Simulation summary

Calculations on CsRbPtH2 in R3m with HISS yield a calculated smallest direct gap of 3.505 eV. With PBEsol+SOC, we obtain for CuIn2AsSe2 in I-4m2 (+3% biaxial strain in the (001) plane) a volume of 25.9 Å³/atom. With HSE06, we obtain for CaWO4 in I4_1/a ([110], [001] shear strain component = +2.25%) a calculated band gap of 5.83 eV. Calculations on Rb2TiCl4Br2 in I4/mmm with PET-OMat-S+D3(BJ) (machine-learned potential) yield a lowest optical phonon at the zone centre (negative if imaginary) of 25.82 cm⁻¹. Calculations on Co2FeAl in P4/mmm with HSE06 yield an energy of formation of -0.46 eV/atom. As measured, Co2FeAl (alloy, Pm-3m) has a formation enthalpy of -90 kJ/mol, or -0.2332 eV/atom (298 K, high-temperature direct synthesis calorimetry). With rVV10, we obtain for YInS3 in Cmc21 an energy of formation of -1.44 eV/atom. Calculations on trigonal Se (ε_[0001] = +2%, uniaxial) with HSE06+D3(BJ) yield a volume of 25.0 Å³/atom. Experiment gives unstrained Se (P3221) a volume of 27.10 Å³/atom (diffraction). With PBEsol, we obtain for MgCd2Bi2 in P-3m1 a bulk modulus of 43 GPa. With HSE06, we obtain for Pd4Se in P-421c (-3% biaxial strain in the (001) plane) (remark: without LO-TO splitting) a top optical phonon of 243 cm-1. With rev-vdW-DF2, we obtain for CdI2-type SiS2 in P-3m1 an energy of formation of -0.69 eV/atom. As measured, SiS2 (Ibam) has a formation enthalpy of -250 kJ/mol (298 K, thermochemical tables). Calculations on Hf4CF3 in Pm-3m (in the unit cell of Hf4CN3) with PBEsol yield a density of states within about 0.2 eV of the Fermi level of 0.429 states/eV per atom. With MACE-MPA-0 (machine-learned potential), we obtain for Mg7Se6Te in R3m a shear modulus (Hill average) of 17.67 GPa, a Young's modulus (Hill average) of 47.20 GPa, an elastic constant C11 of 75.65 GPa, an elastic constant C12 of 35.10 GPa, an elastic constant C13 of 31.34 GPa and an elastic constant C33 of 83.07 GPa. With PET-OMat-S (machine-learned potential), we obtain for KAgH3 in I4/mmm an energy of formation of -0.01 eV/atom. Calculations on BaSr2ZnSi2O8 in P-3m1 (biaxial ε_∥ = -0.75%, (11-20) plane) with GLLB-SC yield a calculated band gap of 7.84 eV. With LDA, we obtain for ZnAlInO4 in Imma (remark: doubtful: it includes the strain energy of another functional's geometry) an energy of mixing from ZnAl2O4 and ZnIn2O4 in the Fd-3m structure of 67.89 meV/atom. Calculations on MgTe in F-43m with PBEsol yield a volume of 33.3 Å³/atom. In the lab, MgTe (P63mc) shows a volume of 33.00 Å³/atom (diffraction). With r2SCAN, we obtain for Cd4Se3S in Amm2 a highest zone-centre vibration of the computed cell of 267.2 cm⁻¹ and an energy of mixing from CdS and CdSe in the P42/mnm structure of 4.281 meV/atom. Calculations on TiMo7 in P4/mmm (-3% biaxial strain in the (001) plane) with N12 yield a density of states within about 0.2 eV of the Fermi level of 0.523 states/eV per atom, an energy relative to the unstrained cell of 48.72 meV/atom and a mean in-plane stress, positive in tension of -17.08 GPa. With HSE06, we obtain for MgScNiCu in F-43m a calculated band gap of 0.00 eV. With r2SCAN, we obtain for half-Heusler HfPtGe a volume of 19.2 Å³/atom. With vdW-DF3-opt1, we obtain for Ti2Pt3 in C2/m a density of states within about 0.2 eV of the Fermi level of 0.861 states/eV per atom. With PET-OMAD-S (machine-learned potential), we obtain for SnSi3Ge3C in Cm a bulk modulus of 86 GPa. With PET-OMAD-S (machine-learned potential), we obtain for LiHf2N3 in P-3m1 a volume of 11.3 Å³/atom. With r2SCAN, we obtain for LaAuGa2Al4 in P4/mmm a density of states within about 0.2 eV of the Fermi level of 0.213 states/eV per atom. With PBEsol, we obtain for Mg2Si in Fm-3m (+2% biaxial strain in the (001) plane) (remark: doubtful: the gap is so narrow that the bands may be crossed or inverted) a calculated smallest direct gap of 1.658 eV. When unstrained Mg2Si (Fm-3m) is measured, the smallest direct gap is 2.17 eV (roughly, at 77 K, by reflectivity). With HSE06, we obtain for MgAl2GeN4 in Pm a calculated smallest direct gap of 3.686 eV. With HSE06+D3(BJ), we obtain for Ga2SeS in P3m1 (ε_[1-100] = +1.5%, uniaxial) a volume of 22.3 Å³/atom. Calculations on Ra3SrO4 in Cmmm with PBEsol yield a volume of 21.3 Å³/atom. Calculations on KCuO in Cmcm with PBEsol yield an elastic Debye temperature of 217.0 K. With r2SCAN, we obtain for BaLaGa2Ge2 in P-3m1 a resistivity from phonons at 300 K (in the basal plane) of 84.09 μΩ cm, a resistivity from phonons at 300 K (along c) of 125.2 μΩ cm, an electron-phonon coupling constant λ of 0.885 and an electrons' mean free path at 300 K of 2.751 nm. With r2SCAN, we obtain for Ba2AgO2I in R-3m a calculated smallest direct gap of 2.942 eV. Calculations on TaNbW2 in Imm2 with HSE06 yield a calculated band gap of 0.00 eV.